C6H8B2O4 (space group P-1) (+2.4% biaxial strain parallel to (010), zero out-of-plane strain) was studied in rVV10, where its average electron effective mass equals 1.67 m_e.
Al2Ga2NP3 (space group P3m1) (+3% strain along [0001], no Poisson relaxation) was studied in B3PW91, where its computed band gap equals 1.12 eV.
PtS2SnTe2 (space group Imm2) (+2% axial strain in the [010] direction) was studied in PBEsol, where its volume per atom equals 25.9 Å^3/atom.
CdCs2HP (space group P21/m) was studied in PET-OMat-S (machine-learned potential) (remark: without LO-TO splitting), where its ω_max(Γ) equals 1085 cm⁻¹.
Xe (space group Im-3m) was studied in r2SCAN+rVV10, where its structural energy difference ΔE relative to the fcc phase equals 10.27 meV atom⁻¹.
CuIr3Zn4 (space group Cmcm) was studied in LDA, where its electronic density of states near the Fermi level (within about 0.4 eV) equals 0.437 states/eV per atom.
B4CoNi7 (space group Amm2) (+2% axial strain in the [001] direction) was studied in PBEsol, where its magnetization M equals 0.04 μB/atom.
Within PBEsol, ordered Cd0.75Hg0.25Se (space group Pm) ((100) plane strained biaxially by -3.6%) (remark: doubtful: the gap is so narrow that the bands may be crossed or inverted) is found to have a computed min. direct gap of 0.018 eV.
Experimentally, GaSe (P63/mmc) has a volume of 24.13 Å³/atom (diffraction). Within rev-vdW-DF2, gamma-GaSe is found to have a volume per atom of 24.9 Å^3/atom.
Within GLLB-SC, tetragonal BaO4W is found to have a computed min. direct gap of 7.435 eV.
Be2Mg3Se4Te (space group R3m) was studied in PET-OMat-S (machine-learned potential), where its volume per atom equals 24.2 Å^3/atom.
Within PET-MAD-S 1.6 (machine-learned potential), Pb2S2SnTe (space group I4/mmm) is found to have a volume per atom of 28.6 Å^3/atom.
Within r2SCAN, Ag2TlO4 (space group I41/a) is found to have a volume per atom of 12.7 Å^3/atom.
Fe2LaSn (space group P63/mmc) was studied in HSE06, where its magnetization M equals 1.18 μB/atom.
In experiments on AgReO4 (I41/a), the formation enthalpy is -176 kcal/mol (298 K). AgReO4 (space group I41cd) was studied in PBEsol, where its formation energy per atom equals -1.26 eV/atom.
Within r2SCAN+rVV10, Se8TaTi2V (space group P-1) (constrained to the TaVSn2Se8 lattice) is found to have a magnetization M of 0.17 μB/atom.
Within GFN1-xTB (tight binding), Ag4Cl2IBr (space group Ama2) is found to have a mh* (harmonic average over directions) of 1.107 m_e, a GH of 5.99 GPa, an E_VRH of 17.09 GPa, a highest Gamma-point phonon wavenumber of the calculated cell of 204.4 cm⁻¹, a relative energy vs. I-4 ordering of 8.826 meV atom⁻¹ and a Poisson's ratio (Hill) of 0.426.
Bi5Co5V4 (space group I-4) (constrained to the V4Co5Sb5 lattice) was studied in PBEsol, where its computed band gap equals 0.59 eV.
TiSi2-type Al2Ru (+3.6% strain along [010], no Poisson relaxation) was studied in sX-LDA, where its computed min. direct gap equals 1.358 eV.
Within MACE-MPA-0 (machine-learned potential), MnFe3Si4 (space group R3) is found to have a B0 of 164 GPa.
Within PBEsol, O3S (space group P6322) is found to have a power reflection coefficient at 589 nm of 26.41 %, a 589 nm refractive index of 2.938, an extinction coefficient at 589 nm of 0.680, a 193 nm refractive index of 2.378 and an extinction coefficient at 193 nm of 0.887.
Within HSE06, CaGaIrO6Sr (space group Cm) (-1% axial strain in the [001] direction) is found to have a largest local magnetic moment (spin contribution) of 1.228 μB.
Within TPSS, a 2D form of Bi2Ge2Se5 (biaxial in-plane strain ε = +1%) is found to have an E_vac − E_VBM of 5.66 eV.
Within LDA, MgCuZn2Se4 (space group I-42m) is found to have a formation energy per atom of -0.53 eV/atom.